First-principles data

crystal  symmetry  system  experimental value  functional  remark  result
ZnVGe  P4/nmm  -  -  r2SCAN  -  resistivity at 300 K 38.5 μΩ cm
Sr4As  Pm-3m  -  -  HSE06  doubtful: the average over energy may be far from the value at the Fermi level itself, and can even change the other way  density of states within about 0.2 eV of the Fermi level 1.091 states/eV per atom
cubic antiperovskite Sr3GeO  Pm-3m  -  -  r2SCAN+D3(BJ)  doubtful: the gap is so narrow that the bands may be crossed or inverted  calculated band gap 0.07 eV
rhombohedral ordered In0.4Al0.6N  R-3m, rhombohedral  at 5 GPa  -  r2SCAN  -  calculated band gap 3.09 eV
monoclinic PdSO4  C2/c, monoclinic  -  -  PET-OMAD-S (machine-learned potential)  without LO-TO splitting  highest zone-center phonon frequency 1113 cm⁻¹
tetragonal Ti2SiC  P4/mmm, tetragonal  +0.5% uniaxial strain parallel to [100]  -  MS1  -  volume 13.4 Å³ per atom
orthorhombic HfTi2Au2NiAl3  Amm2, orthorhombic  -  -  r2SCAN+rVV10  -  calculated band gap 0.00 eV
cubic InN  -  -1.6% (001) biaxial strain  InN (F-43m): highest zone-centre phonon 457 cm⁻¹ (film, Raman scattering)  GFN1-xTB (tight binding)  without LO-TO splitting  highest zone-center phonon frequency 432 cm⁻¹
Ga6AlAsSb6  Imm2  +1% uniaxial strain along [100], other dimensions held  -  HSE06  -  mean distance to the nearest neighbour 2.612 Å; shortest distance from Al to its first shell of neighbours 2.552 Å; longest distance from Al to its first shell of neighbours 2.675 Å
tetragonal CsAgI2  P4/nmm, tetragonal  -  -  r2SCAN+D4  -  formation energy -1.20 eV per atom
NbW5Ta2  I4/mmm  -  -  PET-OMAD-S (machine-learned potential)  -  elastic constant C44 81.87 GPa; Poisson's ratio (Hill average) 0.350; longitudinal speed of sound in a polycrystal 4.513 km/s; transverse speed of sound in a polycrystal 2.169 km/s; elastic Debye temperature 286.3 K
cubic Ba2TiGeO6  Fm-3m, cubic  -  -  LDA  -  formation energy -3.10 eV per atom
YLiS2  P2/m  -  -  r2SCAN  -  mean electron effective mass 0.74 electron masses
trigonal Pb2SnSe2Te  P-3m1, trigonal  +4.5% (10-10) biaxial strain  -  r2SCAN  -  lattice constant c 11.30 Å; density 7.093 g/cm³; mean distance to the nearest neighbour 3.103 Å; shortest distance from Te to its first shell of neighbours 3.276 Å; longest distance from Te to its first shell of neighbours 3.296 Å; strain normal to the (10-10) plane -3.832 %
monoclinic NaAuS2  C2/m, monoclinic  -  -  PBEsol  -  density 5.225 g/cm³; mean distance to the nearest neighbour 2.475 Å; lattice constant a 8.782 Å; lattice constant b 3.547 Å; lattice constant c 6.909 Å; β of the conventional cell 123.0 °
orthorhombic WRu2Cu  Pmmm, orthorhombic  -  -  r2SCAN  -  density 13.60 g/cm³; mean distance to the nearest neighbour 2.603 Å; lattice constant a 3.109 Å; lattice constant b 3.111 Å; lattice constant c 5.674 Å; mean distance from the Ru site to its 12 nearest neighbours 2.736 Å
TaV2N  C2/m  -  -  HSE06  doubtful: it includes the strain energy of another functional's geometry  formation energy -0.86 eV per atom
PbTiO3  Pm-3m  on the lattice of PbWO3  unstrained PbTiO3 (tetragonal, P4mm): highest zone-centre phonon 794 cm⁻¹ (single crystal, A1(LO3) mode, Raman)  PET-MAD-S 1.6 (machine-learned potential)  without LO-TO splitting  highest zone-center phonon frequency 438 cm⁻¹
tetragonal AgCuZnSiSe4  I-4, tetragonal  +1% biaxial strain in (100), no Poisson relaxation  -  PET-MAD-S 1.6 (machine-learned potential)  without LO-TO splitting  highest zone-center phonon frequency 384 cm⁻¹
tetragonal Zr2Ti2PbP  I4mm, tetragonal  -  -  MACE-MPA-0 (machine-learned potential)  -  lowest optical phonon at the zone centre (negative if imaginary) 89.71 cm⁻¹
monoclinic LiO  C2/m, monoclinic  -  LiO (P63/mmc): volume 8.47 Å³/atom (diffraction)  MACE-MPA-0 (machine-learned potential)  -  volume 9.5 Å³ per atom
ScInS2  P63/mmc  -  -  PBEsol  doubtful: the gap is so narrow that the bands may be inverted  hole mass (harmonic mean over directions) 0.257 m_e
Zr2CAs  P63/mmc  on the lattice of Ti2CAs  -  rev-vdW-DF2  -  density of states within about 0.2 eV of the Fermi level 0.494 states/eV per atom
tetragonal InGa2N3  I-4m2, tetragonal  -  -  PET-OMat-S (machine-learned potential)  -  volume 13.1 Å³ per atom
triclinic Mg4Pt3AuAlGa  P1, triclinic  -  -  r2SCAN  -  formation energy -0.78 eV per atom
monoclinic ordered SbSeBr0.5Cl0.5  Cm, monoclinic  -  -  BEEF-vdW  -  energy of mixing from SbSeCl and SbSeBr in the P63mc structure 0.995 meV/atom
tetragonal Sc3MgGa2  P4/mmm, tetragonal  at the lattice parameters of Sc3ZnGa2  -  HSE06  -  density of states within about 0.2 eV of the Fermi level 0.393 states/eV per atom
CdI2-type SiS2  P-3m1  +3% biaxial strain in the (0001) plane  -  r2SCAN+D3(BJ)  -  energy relative to the unstrained cell 24.45 meV/atom; mean in-plane stress, positive in tension 6.812 GPa
orthorhombic ordered Nb0.5Ta0.5Al  Cmmm, orthorhombic  -  -  r2SCAN  -  volume 16.6 Å³ per atom
rhombohedral IrPt3Rh4  R-3m, rhombohedral  at 4.5 GPa  -  LDA  -  density of states within about 0.2 eV of the Fermi level 1.427 states/eV per atom
tetragonal YScNb2O8  I-4, tetragonal  -  -  PBEsol  doubtful: the cell and its end members may not have kept one structure  energy of mixing from YNbO4 and ScNbO4 in the I41/a structure 13.07 meV/atom
tetragonal CsCaP  P4/nmm, tetragonal  -0.5% (001) biaxial strain  -  r2SCAN  -  strain normal to the (001) plane 0.430 %